| crystal | symmetry | system | method | remark | result | experiment |
|---|---|---|---|---|---|---|
| Ta2WMoAl12 | Pmmm, #47 | - | DFT-PBE | doubtful: it includes the strain energy of another functional's geometry | formation energy -0.25 eV/atom | - |
| HgIn(11-20) | R-3m, #166 | 9.3 Å thick layer | DFT-PBE | - | surface energy 0.25 J m-2 | - |
| fcc Ru(111) | - | 11.0 Å thick layer | DFT-PBEsol | - | calculated band gap Eg 0.00 eV | bulk Ru (phase not stated): band gap 0 eV (a metal, no gap) |
| ZrMoSe2Te2 | Cm, #8 | - | PBE+D3(BJ) | - | unit cell dimension a 14.40 angstrom; b-axis length 3.213 angstrom; c 6.337 angstrom; ρ_calc 6.965 g/cm3; average nearest-neighbour interatomic distance 2.653 angstrom; β (conventional cell) 102.5 ° | - |
| GeSi4C5 | I-4m2 | neutral C interstitial, 50-atom cell | DFT-PBE | - | displacement d_max of the most displaced host atom 0.653 angstrom | - |
| Fe2SeTe | P-6m2 | (11-20) surface, 4.0 Å film | DFT (LDA) | - | net magnetic moment μ 1.74 μB/atom | - |
| RuIr | P-6m2, #187 | - | DFT-PBEsol | - | near-Fermi-level density of states (DOS, window half-width ≈ 0.2 eV) 0.911 states/eV per atom; average band velocity magnitude at EF 5.316 10⁵ m/s | - |
| CuGa2SiN4(11-20) | P-6m2, #187 | 4.8 Å thick layer | DFT-PBEsol | - | average nearest-neighbour interatomic distance 1.837 angstrom; film thickness t from the outermost nuclear positions 3.850 angstrom; smallest interatomic separation 1.709 angstrom | - |
| Ag3Cu3Sn2 | Pmm2, #25 | point defect In_Sn (site 1 of 2), 12.5% In substitution | DFT-PBEsol | - | near-Fermi-level density of states (DOS, window half-width ≈ 0.4 eV) 0.268 states/eV per atom | - |
| InGaAsSb(11-20) | P3m1, #156 | 8.7 Å thick layer | DFT-PBE | - | surface energy 0.37 J m-2 | - |
| Ru2CoNiAl4 | Cmmm, #65 | point defect Ir_Ru, 12.5% Ir substitution | revTPSS | - | near-Fermi-level density of states (DOS, window half-width ≈ 0.4 eV) 0.437 states/eV per atom | - |
| CdSnSb2 | R3m, #160 | - | DFT-PBE | doubtful: it includes the strain energy of another functional's geometry | formation energy 0.01 eV/atom | - |
| quartz-type GeO2(0001) | - | 9.6 Å thick layer | DFT-PBE | - | surface energy 0.50 J m-2 | - |
| Ga4AlP4As | Imm2 | (100) surface, 3.9 Å film | DFT-PBEsol | - | EA 3.80 eV | - |
| MgSiN2 | P3m1, #156 | point defect C_N (3-fold site), 1 out of 18 | DFT-PBEsol | doubtful: the moment doesn't fit the electron count, so bands are partly filled on this k-mesh | net μ_spin per cell 0.778 Bohr magnetons; largest atomic spin magnetic moment 0.072 Bohr magnetons | - |
| B2 CoFe | Pm-3m | (110) surface, 7.9 Å film | DFT-PBE | - | near-Fermi-level density of states (DOS, window half-width ≈ 0.2 eV) 0.637 states/eV per atom; near-EF spin polarization -54.37 %; largest atomic spin magnetic moment 2.918 Bohr magnetons | - |
| 4H hexagonal Ag(0001) | - | 7.3 Å thick layer | DFT-PBEsol | - | vacuum work function 4.56 eV | Ag (Fm-3m): work function 4.26 eV (flagged relatively uncertain, photoemission) |
| Hf3ZrN4 | Pm-3m, #221 | point defect S_N (next to 4 Hf and 2 Zr), 1 out of 16 | SevenNet-0 (machine-learned potential) | - | substitution energy E_sub 2.24 eV | - |
| Y2Sc5N7 | C2/m, #12 | - | DFT-PBE | - | cell volume per atom 12.5 Å³/atom | - |
| GeSb2Se2Te2 | R3m | sheet, 2 layers | DFT (LDA) | - | cleaving energy 0.46 J m-2 | - |
| AlVC2 | R3m, #160 | point defect H_i[0], 28-atom cell, chemical potentials of the pure elements | MACE-MPA-0 (machine-learned potential) | - | ΔEf -0.13 eV | - |
| Au3In(100) | Pmmn, #59 | 7.0 Å thick layer | DFT (LDA) | - | vacuum work function 5.15 eV | - |
| anti-bixbyite Be3P2 | - | - | HSE06@PBE | - | calculated largest energy gap near the Fermi level 1.513 eV; calculated HOMO-LUMO energy gap ΔEHL 1.513 eV | - |
| Mo3C2P | R32, #155 | point defect v_C[0], 24-atom cell, chemical potentials of the pure elements | DFT-PBE | - | ΔEf 1.71 eV | - |
| IrCuAl4 | I422 | - | PET-OMat-S (machine-learned potential) | without LO-TO splitting | maximum zone-center phonon frequency (no LO-TO splitting) 329 cm⁻¹ | - |
| tetragonal BaO2(110) | I4/mmm, #139 | 16.0 Å thick layer | r²SCAN+D3(BJ) | - | calculated Eg^dir 2.721 eV | - |
| TiNbAlC | P-6m2 | - | DFT (r2SCAN) | - | cell volume per atom 14.1 Å³/atom | - |
| vacancy-ordered double perovskite Cs2SnCl6 | Fm-3m, #225 | - | PET-OMAD-S (machine-learned potential) | - | cell volume per atom 30.8 Å³/atom | volume 30.77 Å³/atom (diffraction) |
| HfZr2TiO8 | Pm, #6 | point defect Bi_Ti, 1 out of 4 | DFT (r2SCAN) | doubtful: it includes the strain energy of another functional's geometry | substitution energy E_sub 7.17 eV | - |
| TaNiAl2 | I-4m2, #119 | - | DFT (LDA) | - | unit cell dimension a 3.742 angstrom; c 7.985 angstrom; ρ_calc 8.720 g/cm3; average nearest-neighbour interatomic distance 2.646 angstrom; smallest interatomic separation 2.646 angstrom | - |
| HgZn5Te6 | Cm | (010) surface, 13.0 Å film | HSE06@PBE | - | ionization potential (IP) 5.53 eV | - |
| SnPtSSe3 | Pm, #6 | point defect Al_Sn, 25% Al substitution | DFT (LDA) | - | calculated HOMO-LUMO energy gap ΔEHL 0.000 eV | - |